According to GGA-PBEsol, the (11-20) TaMo3C2N2 surface in #187 (4.3-Å-thick slab) has a density of states within about 0.2 eV of the Fermi level of 0.646 states/eV per atom.
At the MGGAC level, wurtzite-derived magnesium germanium nitride shows a computed widest gap near the Fermi level of 3.822 eV and a computed gap between filled and empty levels of 3.822 eV. As measured, MgGeN2 (Pna21) has a band gap of 4.28 eV (film, optical transmittance).
According to MS-B86bl, a sheet of ZrSnTe3S has a density of states within about 0.4 eV of the Fermi level of 0.245 states/eV per atom.
According to HSE, the (110) Co4NiIn5 surface in #123 (4.4-Å-thick slab) has a work function of 4.22 eV.
At the r²SCAN level, a neutral O vacancy (site 4 of 6) in RbMnO2 in P-1 (24-atom cell, from the pure elements) (remark: not the ground state; doubtful: the run may have ended in a false, metastable or unconverged electronic or spin state) shows a formation energy of 4.45 eV.
According to HSE, the (311) L12 PdCu3 surface in #221 (6.6-Å-thick slab) (remark: doubtful: it includes the strain energy of another functional's geometry) has a surface energy of 1.55 J/m².
According to GGA-PBEsol, Mn3Ge in #194 has a density of states within about 0.4 eV of the Fermi level of 1.229 states/eV per atom, a spin polarisation near the Fermi level of 40.01 % and a largest spin moment on one atom of 1.463 μB. When it is measured, the ordered moment is 2 μB (hexagonal, for Mn, neutron diffraction).
According to DD-RSH-CAM, a rhodium atom occupying a titanium lattice site (Rh_Ti) in ramsdellite titanium(IV) oxide (substituted fraction x = 1/8) (remark: doubtful) has a computed widest gap near the Fermi level of 3.203 eV. Experimentally, undoped TiO2 (tetragonal) has a band gap of 3.05 eV.
According to r²SCAN, the (110) surface of Au5Ga2Ge2 in C2/m (10.5 Å film) has a mean distance to the nearest neighbour of 2.535 Å, a distance between the film's outermost nuclei of 8.989 Å and a shortest distance between two atoms of 2.497 Å.
At the HSE level, a neutral Ti vacancy (8-fold site) in Ti3MnRh2 in P4/mmm (24-atom cell, from the pure elements) (remark: doubtful: it includes the strain energy of another functional's geometry) shows a formation energy of 1.72 eV.
At the GGA-PBEsol level, the (110) ordered NbW0.5Mo0.5 surface in #123 (6.8-Å-thick slab) shows a work function of 4.70 eV.
At the BEEF-vdW level, a cadmium atom occupying a gallium lattice site (Cd_Ga) (site 2 of 4) in In4Ga4N7As in #6 (25% Cd doping) shows a density of states within about 0.4 eV of the Fermi level of 0.110 states/eV per atom.
At the TM level, a neutral Te-on-Pd antisite (6-fold site) in MgPd7As2Te2 in I4/mmm (24-atom cell) shows a density of states within about 0.4 eV of the Fermi level of 0.398 states/eV per atom.
At the GGA-PBEsol level, the (100) BeZnS2 surface in #33 (15.5-Å-thick slab) shows an ionization energy of 6.20 eV.
At the GGA-PBEsol level, a neutral Ni vacancy (next to 4 Mo and 8 Pt) in MoPt4Ni3 in C2/m (32-atom cell, from the pure elements) (remark: doubtful: it relaxed to a cell whose proportions differ from the given one's by over 8%) shows a formation energy of 1.59 eV.
At the DFT-LDA level, the (110) SnSi2Ge3 surface in #36 (7.9-Å-thick slab passivated with hydrogen) (remark: doubtful: it includes the strain energy of another functional's geometry) shows a surface energy relative to the bulk and H2 molecules of 0.073 J/m².
According to rMS-RPBEl, the (100) UCuSb2 surface in #129 (4.3-Å-thick slab) has a work function of 4.37 eV.
According to r²SCAN, a silicon atom occupying an aluminum lattice site (Si_Al) in TiCu3Al2 in #194 (substituted fraction x = 1/12) has a lattice constant a of 4.097 Å, a lattice constant c of 11.08 Å, a mean distance from the doped site to its 7 nearest neighbours of 2.491 Å and a change in volume per atom of -0.518 %.
At the mBEEF level, W substituting for Sn (6-fold site) in Sn3O4 in P21/c (1 in 12) (remark: doubtful: the moment doesn't fit the electron count, so bands are partly filled on this k-mesh) shows a net spin moment of the cell of 1.778 μB and a largest spin moment on one atom of 1.115 μB.
At the HISS level, La2PtNi3As4 in C222 shows a density of states within about 0.4 eV of the Fermi level of 0.329 states/eV per atom.
At the DFT-LDA level, Ba4GaO in Pmn21 shows a density of states within about 0.4 eV of the Fermi level of 0.967 states/eV per atom.
According to HSE, a neutral cobalt-site vacancy (V_Co) (site 3 of 4) in Ta3WCo8 in #156 (36-atom simulation cell, with respect to the elemental phases) (remark: doubtful: it includes the strain energy of another functional's geometry) has a formation energy of -12.59 eV.
According to HSE, Mg3S2Se in #71 has a computed widest gap near the Fermi level of 3.220 eV and a computed gap between filled and empty levels of 3.220 eV.
According to PET-OMAD-S (machine-learned potential), neutral indium on the silver site (In_Ag) (site 3 of 10) in Ag10In3SnSb2 in #6 (32-atom simulation cell, with respect to the elemental phases) has a formation energy of 0.30 eV.